formula & space group & case & theory & remark & result & expt. \\
\hline
Cu$_{2}$MgSrZn$_{2}$ & P-3m1 & - & PET-OMat-S (machine-learned potential) & - & elastic constant C44 20.36 GPa; Poisson's ratio (Hill average) 0.282; longitudinal speed of sound in a polycrystal 4.116 km/s; transverse speed of sound in a polycrystal 2.267 km/s; elastic Debye temperature 277.8 K & - \\
LaMg & Cmcm & - & SG4 & - & lowest optical phonon at the zone centre (negative if imaginary) -45.74 cm⁻¹ & - \\
wurtzite gallium mononitride & P6$_{3}$mc & (10-10)-plane biaxial strain: +1% & Tersoff (force field) & without LO-TO splitting & highest zone-center phonon 777 cm⁻¹ & unstrained GaN (P63mc): highest zone-centre phonon = 692 cm⁻¹ (300 K, inelastic x-ray scattering) \\
GeKSb & P3m1 & - & WC+SOC & doubtful: the gap is so narrow that the bands may be crossed or inverted & calculated smallest direct gap 0.058 eV & - \\
KCd2InTe4 & I-42m & - & hybrid DFT (HSE06) & - & formation energy -0.63 eV per atom & - \\
Ge$_{3}$PtSr & I4mm & - & DFT (LDA) & - & formation energy -0.69 eV per atom & - \\
C54 titanium disilicide & - & (100)-plane biaxial strain: -1.6% & DFT (LDA) & - & density of states within about 0.2 eV of the Fermi level 0.358 states/eV per atom & - \\
CaO2 & Immm & at 5 GPa & HSEsol & - & calculated smallest direct gap 4.526 eV & - \\
Fe$_{2}$Na$_{2}$OSe$_{2}$ & I4/mmm & - & DFT (r2SCAN) & - & largest spin moment on one atom 3.431 μB & ordered moment = 3 μB (powder, for Fe, 57Fe Mössbauer hyperfine field extrapolated to 0 K) \\
PdNiAs & P-62m & - & hybrid DFT (HSE06) & - & formation energy -0.45 eV per atom & - \\
B$_{3}$N$_{2}$P & Imm2 & (100)-plane biaxial strain: +1.2% & MACE-MPA-0 (machine-learned potential) & - & lowest optical phonon at the zone centre (negative if imaginary) 282.3 cm⁻¹ & - \\
ordered PtS$_{1.5}$Te$_{0.5}$ & P3m1 & (0001)-plane biaxial strain: -1.5% & r2SCAN+D3(BJ) & - & lattice constant a 3.614 Å; lattice constant c 10.64 Å; density 8.469 g/cm³; mean distance to the nearest neighbour 2.446 Å; shortest distance from Te to its first shell of neighbours 2.601 Å; longest distance from Te to its first shell of neighbours 2.601 Å & - \\
MoReV$_{2}$ & F-43m & - & vdW-DF-cx & - & density of states within about 0.2 eV of the Fermi level 0.493 states/eV per atom; mean Fermi velocity 5.679 10⁵ m/s & - \\
WVTe4 & P-6m2 & - & r2SCAN+rVV10 & - & magnetic moment 0.17 μB per atom & - \\
Mo$_{5}$Nb$_{3}$ & P-4m2 & - & DFT-PBEsol & - & density of states within about 0.2 eV of the Fermi level 0.544 states/eV per atom; shear modulus (Hill average) 98.14 GPa; Young's modulus (Hill average) 259.6 GPa; elastic constant C11 368.1 GPa; elastic constant C12 211.8 GPa; elastic constant C13 151.2 GPa & - \\
BaCaGe$_{6}$Ir$_{2}$ & Amm2 & external pressure of 9 GPa & r2SCAN+SOC & - & volume 18.8 Å³ per atom & - \\
C$_{5}$CrSi$_{3}$Ti & P3m1 & - & LAK & - & electron effective mass 0.68 electron masses & - \\
AuCdRhY & Pmmm & - & DFT-PBEsol & - & volume 18.8 Å³ per atom & - \\
HfPt$_{2}$Se$_{8}$Sn & P2/m & -2.4% uniaxial deformation along [100] & DFT (LDA) & - & energy relative to the unstrained cell 3.391 meV/atom; uniaxial stress, positive in tension -2.025 GPa & - \\
LiNOZr & P-6m2 & - & DFT-PBEsol & without LO-TO splitting & highest zone-center phonon 580 cm⁻¹ & - \\
MnTe$_{4}$Ti & P-3m1 & external pressure of 1.5 GPa & DFT (r2SCAN) & - & calculated band gap 0.00 eV & - \\
titanium disulphide & Pa-3 & - & MACE-MPA-0 (machine-learned potential) & - & volume 18.1 Å³ per atom & TiS2 (C2/m): volume = 39.12 Å³/atom (diffraction) \\
InGaO3 & Pcca & - & DFT (r2SCAN) & - & static dielectric constant 22.3 & - \\
AgCuMo$_{8}$ & P-1 & - & vdW-DF2 & - & density of states within about 0.4 eV of the Fermi level 0.917 states/eV per atom & - \\
N$_{5}$Nb$_{2}$TaV$_{2}$ & P3m1 & - & optB88-vdW & - & formation energy -1.31 eV per atom & - \\
AgCuIn2Se4 & I-4 & - & DFT (LDA) & - & volume 25.1 Å³ per atom & - \\
MgSe$_{2}$ & Pnnm & - & hybrid DFT (HSE06) & - & calculated band gap 2.05 eV & - \\
Ba$_{3}$O$_{9}$Sc$_{4}$ & R-3m & - & TM & - & hole mass (harmonic mean over directions) 1.251 m_e & - \\
Th2As2Se & P-3m1 & - & DFT (r2SCAN) & - & electron effective mass 0.26 electron masses & - \\
GaLa$_{3}$O & P4/mmm & - & hybrid DFT (HSE06) & - & bulk modulus 58 GPa & - \\
Ca$_{2}$F$_{6}$Mg & I4/mmm & - & OFR2 & - & electron effective mass 0.60 electron masses & - \\
Al$_{3}$Au$_{2}$HfNiTi$_{2}$ & Amm2 & using the HfTi$_{2}$Rh$_{2}$NiAl$_{3}$ cell parameters & hybrid DFT (HSE06) & - & density of states within about 0.2 eV of the Fermi level 0.385 states/eV per atom & - \\